{"formula": "CaCd2Sb2", "sg": "P63/mmc", "xc": "r2SCAN+rVV10", "average volume per atom [Å³ per atom]": 29.0, "experiment": "CaCd2Sb2 (P-3m1): volume = 28.44 Å³/atom (diffraction)"}
{"formula": "NiLuAs", "sg": "#216", "xc": "r2SCAN+rVV10", "average volume per atom [Å³ per atom]": 17.4}